Within HSE06, the cadmium zinc sulfide CdZn2S3 (space group Cc) is found to have a volume of 21.6 Å³ per atom.
Within PET-OMat-S (machine-learned potential), the scandium gallium aluminum nitride ScGaAlN3 (space group I4mm) (at 2.5 GPa) is found to have a volume of 9.9 Å³ per atom.
Within optB88-vdW, NaO3 (space group P21) (at 5 GPa) (remark: doubtful: the cell's symmetry or starting geometry may have kept it from a lower structure) is found to have a volume of 11.5 Å³ per atom. In experiments on NaO3 (Imm2) at ambient pressure, the volume is 13.33 Å³/atom (diffraction).
VSe (space group P-6m2) was studied in PET-OMAD-S (machine-learned potential), where its volume equals 14.8 Å³ per atom. Measurements on VSe (P63/mmc) find a volume of 16.59 Å³/atom (diffraction).
intermetallic Nb3Mo3RuIr (space group Pmm2) was studied in PBEsol, where its volume equals 15.8 Å³ per atom.
the potassium sodium titanium fluoride KNaTiF6 (space group P312) was studied in PBEsol, where its volume equals 16.6 Å³ per atom.
Within OFR2, Nb3V3AlSn (space group R3) is found to have a volume of 16.1 Å³ per atom.
Within PBEsol, TaMoNiAl (space group F-43m) is found to have a volume of 14.4 Å³ per atom.
Within r2SCAN, intermetallic PtAg3 (space group Pm-3m) is found to have a volume of 16.6 Å³ per atom.
Within r2SCAN, ordered Sc0.5In0.5N (space group R-3m) is found to have a volume of 12.1 Å³ per atom.
Within PBEsol, rutile SnO2 (space group P42/mnm) (-0.75% biaxial strain in the (100) plane) is found to have a volume of 12.2 Å³ per atom. Measurements on unstrained SnO2 (P42/mnm) find a volume of 11.91 Å³/atom (diffraction).
intermetallic NiGaSn (space group F-43m) was studied in PBEsol, where its volume equals 17.1 Å³ per atom.